Simulation summary

- CsRbO (space group F4̄3m, #216): r²SCAN+rVV10 volume 27.5 Å^3/atom
- Ca₂NBr (space group R3̄m, #166): r²SCAN with independent particles and HSE06's gap, at long wavelengths IPA birefringence Δn(0) in the static limit 0.030, long-wavelength refractive index (IPA) 2.09
- LuYC2Br2 (space group Cm): r²SCAN+rVV10, from the optical spectrum ωp,intra 3.85 eV
- NaSnAs (space group P6₃mc, #186), start: r²SCAN: G0W0 from r²SCAN minimum over k of Ec(k) − Ev(k) in r2SCAN-based G0W0 1.25 eV, ΔEg (direct minus fundamental, G0W0 from r²SCAN) 0.28 eV; vs measured: smallest direct gap 0.76 eV (powder, diffuse reflectance)
- TlBiS₂ (space group R3m, #160): r²SCAN+rVV10 electron effective mass for density of states calculations 0.20 m_e, m*e along the lightest axis 0.20 m_e, m*e along the heaviest axis 0.26 m_e, energy of the next band above the CBM at the same k-point, relative to the CBM 1.63 eV, DOS effective mass md* for holes 0.30 m_e, lowest hole effective mass in any crystal direction 0.27 m_e
- Bi₄Ti₃O₁₂ (space group R3, #146): G0W0 with spin-orbit coupling calculated band-gap energy 3.93 eV; vs measured: Bi4Ti3O12 (phase not stated): band gap 3.1 eV
- CuSi₂P₃ (space group Cmc2₁, #36): r²SCAN+rVV10 highest hole effective mass in any crystal direction 1.42 m_e, vertical energy spacing from the valence band edge to the next band below 0.03 eV, minimum CB to CB+1 separation ΔE_min around the CBM 0.00 eV, minimum VB1–VB2 splitting over states near the VBM 0.00 eV, averaged effective mass of the heavier carrier type (electron or hole) 0.68 m_e, contrast between electron and hole directions 3.1
- LiNi₂Be (space group Fm3̄m, #225): DFT (r2SCAN) volume 9.3 Å^3/atom
- KHfSe₂ (space group P6₃/mmc, #194): DFT (r2SCAN) calculated band-gap energy 0.00 eV
- La₂BeO₄ (space group Pnma, #62): DFT (r2SCAN) theoretical density 5.45 g cm⁻³, energy relative to competing phases 20 meV/atom, E_coh per atom 6.75 eV/atom
- Cd5(BO3)3Br (space group Cm): DFT-LDA calculated Eg (direct) 1.97 eV
- TlTcO₄ (space group P2₁/c, #14): hybrid DFT (HSE06) calculated Eg (direct) 3.25 eV, bandgap calculated with spin–orbit coupling (SOC) 3.19 eV
- AlHSe (space group P3m1): r²SCAN+rVV10 magnetic moment 0.00 μ_B/atom
- K₂ZnO₂ (space group I4/mmm, #139): DFT (r2SCAN) magnetic moment 0.00 μ_B/atom
- CaBeSi (space group P6₃/mmc, #194): anisotropic Eliashberg theory in PBEsol anisotropic Eliashberg Tc 0.0 K
- K₂Pd₃Te₄ (space group Fddd, #70): hybrid DFT (HSE06) calculated band-gap energy 0.86 eV